DFT results

C30H34O8 (C2) by r²SCAN+rVV10 -> cell volume per atom 8.4 Å3/atom
intermetallic Cu₄Zn₃Al₂ (P3̄m1, No. 164) by r²SCAN -> bulk modulus 132 GPa
rubidium sodium zinc sulfide RbNaZnS₂ (C2/c, No. 15) by r²SCAN+rVV10 -> Rb 4p electron count per atom (filled states) 6.0, mean energy of the filled rubidium 4p states measured from the valence band edge -10.56 eV, Zn 3d electron count per atom (filled states) 10, mean energy of the filled zinc 3d states measured from the valence band edge -5.67 eV, S 3p electron count per atom (filled states) 5.3, mean energy of the filled sulfur 3p states measured from the valence band edge -1.45 eV
intermetallic Rh₅AuGa₄ (P4/mmm, No. 123) by r²SCAN -> colour parameter L* 77, color coordinate a* -4, b* 2, CIELAB chroma C* 5
intermetallic FeNi₂ (C2/m, No. 12) by r²SCAN -> volume magnetization μ0M 1.57 T, Fermi-level spin polarization -56 % [experiment: FeNi2 (alloy, Fm-3m): saturation moment per atom 1.444 μB (2 K, SQUID)]
iron platinum phosphide Fe₃PtP₈ (P2/m, No. 10) by r²SCAN -> Fe-3d N(EF) per eV per Fe atom 0.22, Pt-5d N(EF) per eV per Pt atom 0.12, P-3p N(EF) per eV per P atom 0.091
Zr₃AuCN (P3̄m1, No. 164) by r²SCAN -> cell volume per atom 15.4 Å3/atom
intermetallic ScHf₃Ga₁₂ (P4mm, No. 99) by r²SCAN -> ρ × λ (worst axis) 34.0 ×10⁻¹⁶ Ω m²
Ba2NiCuAs2 (P-6m2) by r²SCAN -> absorption cross section per unit volume of a small sphere in water from 400 to 700 nm 17 μm²/μm³, absorption cross section per unit volume of a small sphere in water from 700 to 1350 nm 10 μm²/μm³
intermetallic Ca₂Au₃Sn₅ (Cmc2₁, No. 36) by r²SCAN -> Bader partial charge averaged over Ca sites 1.41 e, Bader partial charge averaged over Au sites -1.17 e, Bader partial charge averaged over Sn sites 0.14 e
orthorhombic Sb₂Se₃ (Pnma, No. 62), 121Sb Mössbauer spectrum by r²SCAN+rVV10 -> ⟨δ⟩ relative to InSb -4.74 mm/s
Ti₄BTe₂ (I4/m, No. 87) by r²SCAN -> principal EFG component Vzz at the B site 0.31 ×10²¹ V/m², quadrupole asymmetry parameter for boron 0.00, B quadrupolar coupling constant CQ (absolute value) 0.304 MHz, highest zero-field quadrupole resonance frequency of the B nuclei 0.152 MHz, principal EFG component Vzz at the Te site -15.3 ×10²¹ V/m², quadrupole asymmetry parameter for tellurium 0.33